At the r²SCAN level, Ni<sub>2</sub>Zr<sub>5</sub> in Cmmm, #65 (nonmagnetic calculation) shows a mean atomic volume of 19.6 A^3/atom.
At the r²SCAN level, RaPaN2 in R-3m shows a mean atomic volume of 19.1 A^3/atom.
According to r²SCAN+rVV10, O<sub>8</sub>PbSi<sub>2</sub>Zr in I-4m2, #119 has a mean atomic volume of 11.2 A^3/atom.
According to r²SCAN, GaRh<sub>2</sub>Si in P2<sub>1</sub>/m, #11 has a mean atomic volume of 14.1 A^3/atom.
At the HSE06+D3 level, NaPbIO6 in P312 shows a mean atomic volume of 13.7 A^3/atom.
At the r²SCAN level, Ag<sub>2</sub>Ge<sub>2</sub>Sm in I4/mmm, #139 shows a mean atomic volume of 20.0 A^3/atom.
In experiments on IrLaSi3 (I4mm), the volume is 18.04 Å³/atom (diffraction). At the GGA-PBEsol level, IrLaSi<sub>3</sub> in I4mm, #107 shows a mean atomic volume of 17.8 A^3/atom.
At the r²SCAN+rVV10 level, GeKPd in C2/m, #12 shows a mean atomic volume of 25.0 A^3/atom.
According to r²SCAN, ZrTa2WC4 in Cmmm has a mean atomic volume of 11.3 A^3/atom.
According to r²SCAN, RaS<sub>2</sub>Y in R-3m, #166 has a mean atomic volume of 27.1 A^3/atom.
At the r²SCAN+rVV10 level, half-Heusler CoHfSb shows a mean atomic volume of 18.1 A^3/atom.
According to r²SCAN, Ca<sub>3</sub>F<sub>2</sub>O<sub>12</sub>Sb<sub>4</sub> in R-3m, #166 has a mean atomic volume of 13.1 A^3/atom.
At the r²SCAN+rVV10 level, F<sub>4</sub>LiO<sub>2</sub>Tc in P-42<sub>1</sub>m, #113 shows a mean atomic volume of 11.6 A^3/atom.
According to r²SCAN, MgNa<sub>2</sub>O<sub>8</sub>SrV<sub>2</sub> in P-3m1, #164 has a mean atomic volume of 12.9 A^3/atom.
When CsPbI3 (Pnma) is measured, the volume is 44.39 Å³/atom (293 K, diffraction). According to r²SCAN+rVV10, gamma-cesium lead triiodide in Pnma, #62 has a mean atomic volume of 46.7 A^3/atom.
According to optB86b-vdW, NbTeSe in P3m1 has a mean atomic volume of 24.0 A^3/atom.
At the r²SCAN+rVV10 level, AcNiSi in P4/nmm, #129 shows a mean atomic volume of 21.8 A^3/atom.
According to r²SCAN, BrLaTe in Pnma, #62 has a mean atomic volume of 30.8 A^3/atom.
Measurements on Bi2O3 (P-421c) find a volume of 16.88 Å³/atom (diffraction). At the r²SCAN+rVV10 level, bismuth(III) oxide (Bi<sub>2</sub>O<sub>3</sub>) in P-3m1, #164 shows a mean atomic volume of 15.1 A^3/atom.
According to r²SCAN+rVV10, BaRuP in P4/mmm (no spin) has a mean atomic volume of 26.7 A^3/atom.
Measurements on TaS2 (Fmm2) find a volume of 35.06 Å³/atom (diffraction). According to rev-vdW-DF2, tantalum disulfide (TaS<sub>2</sub>) in R-3m, #166 has a mean atomic volume of 19.7 A^3/atom.
At the GGA-PBEsol level, AgMgNaSr in P4/nmm, #129 shows a mean atomic volume of 29.9 A^3/atom.
At the GGA-PBE level, BaSrPt in F-43m shows a mean atomic volume of 36.4 A^3/atom.
At the GGA-PBE level, Ni2Ir3Pt2Be2 in I4/mmm shows a mean atomic volume of 12.4 A^3/atom.
As measured, Ti3Al (P63/mmc) has a volume of 16.72 Å³/atom (300 K, diffraction). At the r²SCAN level, Ti3Al in P63/mmc shows a mean atomic volume of 16.6 A^3/atom.
According to r²SCAN+rVV10, F<sub>4</sub>H<sub>2</sub>Mg in Pnnm, #58 has a mean atomic volume of 10.3 A^3/atom.
Measurements on Cu2O2Pb (C2/c) find a volume of 15.08 Å³/atom (diffraction). According to r²SCAN+rVV10, Cu<sub>2</sub>O<sub>2</sub>Pb in C2/c, #15 has a mean atomic volume of 14.6 A^3/atom.
According to BEEF-vdW, FNa<sub>2</sub>O<sub>2</sub>Sc in P-3m1, #164 has a mean atomic volume of 12.3 A^3/atom.
As measured, ZrTe3 (P21/m) has a volume of 28.95 Å³/atom (293 K, diffraction). According to GGA-PBE, zirconium tritelluride (ZrTe<sub>3</sub>) in P2<sub>1</sub>/m, #11 has a mean atomic volume of 31.0 A^3/atom.
According to r²SCAN, zinc gallate (ZnGa<sub>2</sub>O<sub>4</sub>) in R3m, #160 has a mean atomic volume of 10.3 A^3/atom.
At the r²SCAN+rVV10 level, Br<sub>3</sub>CsSi in P2<sub>1</sub>/m, #11 shows a mean atomic volume of 36.2 A^3/atom.
At the r²SCAN level, CoMg<sub>2</sub>Ni<sub>2</sub>Si in C2/m, #12 shows a mean atomic volume of 13.0 A^3/atom.